Simulation summary

DFT (r2SCAN) gives rhombohedral Sr₂AsI (R3̄m) a static dielectric constant κ of 10.7. DFT-PBEsol gives rhombohedral Rb₃AuC₄N₄ (R3c) (on the lattice of K3AuC4N4) a static dielectric constant κ of 5.9. DFT (r2SCAN) predicts that trigonal HfTiSnO₆ (P312) (at 4.5 GPa) has a static dielectric constant κ of 28.4. DFT-PBEsol gives monoclinic BaSrSc₂Se₆ (Cm) a static dielectric constant κ of 19.0. DFT (r2SCAN) gives LuSb2O4Cl (P4/mmm) (+2.4% biaxial strain in the (100) plane, other dimensions held) (remark: doubtful: two programs disagree under PBEsol) a static dielectric constant κ of 64.6. r2SCAN+D3(BJ)-ATM predicts that orthorhombic ZrTiN₂O (Fmm2) has a static dielectric constant κ of 23.0. r2SCAN+D4 predicts that Ba2CaO3 (C2/c) has a static dielectric constant κ of 22.4. DFT-PBEsol gives orthorhombic SnPtO₄ (Fdd2) (remark: doubtful) a static dielectric constant κ of 13.4. DFT (r2SCAN) gives triclinic CdGaAlSTe₂Se (P1) a static dielectric constant κ of 9.8. r2SCAN+D3(BJ)-ATM gives Li2O (P42/mnm) (-3.6% biaxial strain in the (110) plane, other dimensions held) a static dielectric constant κ of 7.1. In the lab, Li2O (Fm-3m) shows a static permittivity of 8.06 (by infrared reflectivity, on a single crystal). DFT (r2SCAN) gives monoclinic Sc₄Se₃STe₂ (C2) a static dielectric constant κ of 20.6. DFT-PBEsol predicts that In2PbI5Cl (P1) (remark: doubtful) has a static dielectric constant κ of 14.3.